Computed values

Calculations on the (010) surface of ordered Na₀.₅Li₀.₅H₂N (Fdd2) (6.3-Å-thick slab) with GGA-PBE yield an ionization energy of 3.76 eV.

Calculations on the point defect P(Se) (site 2 of 3) in ordered GaTe₀.₂₅Se₀.₇₅ (P3m1) (1 out of 12) with PBE+D3(BJ) (remark: doubtful: the moment doesn't fit the electron count, so bands are partly filled on this k-mesh) yield a M_tot per cell of 0.612 Bohr magnetons and a maximum spin magnetic moment on a single atom of 0.044 Bohr magnetons.

With WC, we obtain for the (110) surface of zinc-blende gallium phosphide (F4̄3m) (21.1-Å-thick slab) an electron affinity χ of 4.31 eV. Measurements on the (110) surface of GaP (F-43m) find an electron affinity of 3.45 eV (single crystal, (110) face, cleaved surface, approximate preliminary value, photoemission).

With SevenNet-l3i5+D3(BJ) (machine-learned potential), we obtain for the point defect V(Al)⁰ in zinc-blende aluminum phosphide (F4̄3m) (supercell size: 54 atoms, chemical potential limit: P-rich) a defect formation energy of 2.10 eV.

Calculations on the (100) surface of ordered Hg₀.₅Zn₀.₅F₂ (Cmmm) (7.0-Å-thick slab) with DFT-LDA yield a calculated direct band gap of 1.666 eV.

With GGA-PBEsol, we obtain for ordered Sc₀.₈Al₀.₂N (C2/m) a wavenumber of the lowest-lying optical phonon at the Brillouin zone centre (negative if imaginary) of 205.3 cm⁻¹.

With GGA-PBE, we obtain for the point defect Sb(Sn) in shandite-type Co₃InSnS₂ (1 out of 4) an a-axis length of 5.307 angstrom, a lattice constant c of 13.60 angstrom, an average bond length at the dopant site (6 nearest neighbors) of 2.637 angstrom and a ΔV_atom/V_atom of -0.187 %.

Calculations on ordered CuIn₀.₅Ga₀.₅O₂ (P3̄m1) with PBE0 yield a calculated largest gap near EF of 2.487 eV and a calculated energy of the lowest unoccupied state relative to the highest occupied state of 2.487 eV.

Calculations on the (112̄0) surface of L11 CoPt (5.3-Å-thick slab) with DFT-LDA yield a density of states within about 0.2 eV of the Fermi energy of 1.356 states/eV per atom, a spin polarisation in the vicinity of the Fermi level of -71.22 % and a maximum spin magnetic moment on a single atom of 1.990 Bohr magnetons.

With LAK, we obtain for GeSb2Te4 (R-3m) a density of states within about 0.4 eV of the Fermi energy of 0.437 states/eV per atom.

With GGA-PBEsol, we obtain for ZrSiC₂ (P6₃mc) an a-axis length of 3.283 angstrom, a lattice constant c of 11.22 angstrom, a ρ_calc of 4.543 g/cm³, an average distance from each atom to its closest neighbor of 1.970 angstrom and a shortest interatomic distance of 1.897 angstrom.

Calculations on K₂TiWO₆ (potassium titanium tungsten oxide) (Amm2) with revPBE (remark: doubtful: the average over energy may be far from the value at the Fermi level itself, and can even change the other way) yield a density of states within about 0.4 eV of the Fermi energy of 0.043 states/eV per atom.

Calculations on the (0001) surface of TaGe2 (P6222) (9.0 Å film) with AM05 yield a density of states within about 0.2 eV of the Fermi energy of 0.826 states/eV per atom.

Calculations on the point defect V(Te)⁰ (next to 1 Bi and 2 Sb) in a sheet of Bi₂InSbTe₆ (supercell size: 20 atoms) with LAK (remark: doubtful) yield an electron affinity χ of 4.21 eV.

Calculations on the (010) surface of Rh₂Sn intermetallic (Pnma) (4.2-Å-thick slab) with r²SCAN yield a density of states within about 0.2 eV of the Fermi energy of 0.932 states/eV per atom.

Calculations on the point defect Si(Ge)⁰ (6-fold site) in ordered Sn₀.₅Ge₂Si₀.₅N₄ (C2/m) (28-atom supercell, elemental reference states) with GGA-PBEsol yield a defect formation energy of -2.26 eV.

With GGA-PBEsol, we obtain for N substituting for O in Bi2O2S (I4/mmm) (1 in 10) an a-axis length of 3.833 angstrom, a lattice constant c of 11.94 angstrom, an average bond length at the dopant site (4 nearest neighbors) of 2.242 angstrom and a ΔV_atom/V_atom of 0.595 %.

With HSE06@PBE, we obtain for a 2D sheet of ordered W₀.₅Mo₀.₅Te₂ (C2/m) (1L) a calculated direct band gap of 1.610 eV.

Calculations on 2H-SnS2 (P-3m1) (under +1.6% of biaxial strain in the (0001) plane) with PBE+D3(BJ) yield a calculated largest gap near EF of 1.045 eV and a calculated energy of the lowest unoccupied state relative to the highest occupied state of 1.045 eV. As measured, unstrained SnS2 (hexagonal, P-3m1) has a band gap of 2.22 eV (300 K).

With PBE+D3(BJ), we obtain for a 2D sheet of Hf₂SnS₃Se₃ (Cm) (1L) an electron affinity χ of 5.45 eV.

With PBE+D3(BJ), we obtain for a 2D sheet of ordered Mg₀.₅Zn₀.₅H₂O₂ (P2/m) (1L) an electron affinity χ of 1.40 eV.

With r²SCAN, we obtain for the (0001) surface of hcp Ag (P63/mmc) (11.8 Å film) a work function Φ of 4.42 eV. Measurements on Ag (fcc, Fm-3m) find a work function of 4.27 eV (He I UPS).

With PBE+U, we obtain for a sheet of CrOBr a maximum spin magnetic moment on a single atom of 2.972 Bohr magnetons.

Calculations on a 2D sheet of TiPtSe₂Te₂ (P3m1) (1L) with PBE+D3(BJ) yield an average distance from each atom to its closest neighbor of 2.613 angstrom, a thickness between the outermost atoms of 8.599 angstrom and an a-axis length of 3.778 angstrom.

With r2SCAN+D3(BJ), we obtain for a 2D sheet of bismuth tellurochloride (BiTeCl) (P6₃mc) (2 ML) a calculated Eg of 1.33 eV. In the lab, bulk BiTeCl (polar hexagonal layered, P63mc) shows a band gap of 0.7 eV (optical spectroscopy).

With HSEsol, we obtain for the (110) surface of indium monotelluride (InTe) (C2/m) (8.3-Å-thick slab) an electron affinity χ of 4.73 eV.

Calculations on the (110) surface of NiCu₅ intermetallic (P4/mmm) (7.1-Å-thick slab) with GGA-PBE (remark: doubtful) yield a density of states within about 0.2 eV of the Fermi energy of 0.504 states/eV per atom.

Calculations on ordered In₀.₅Ga₀.₅S₀.₅Se₀.₅ (P6₃mc) with HSE06@PBE yield a calculated Eg of 1.62 eV.

Calculations on the (110) surface of rock-salt calcium telluride (15.6-Å-thick slab) with GGA-PBEsol yield an ionization energy of 4.29 eV.

Calculations on the point defect Cu(Co) in delafossite PdCoO₂ (R3̄m) (1 out of 7) with r2SCAN+rVV10 yield a substitution energy of 2.03 eV.

Calculations on wurtzite magnesium telluride (P6₃mc) with GGA-PBEsol yield an a-axis length of 4.563 angstrom and a lattice constant c of 7.412 angstrom. Experimentally, MgTe (P63mc) has a = 4.54, c = 7.395 Å.

Calculations on a neutral Te-on-Bi antisite (site 1 of 2) in BiSbTe3 (Pmc21) (40-atom cell, from the pure elements) with PET-OMat-S+D3(BJ) (machine-learned potential) yield a defect formation energy of 0.85 eV.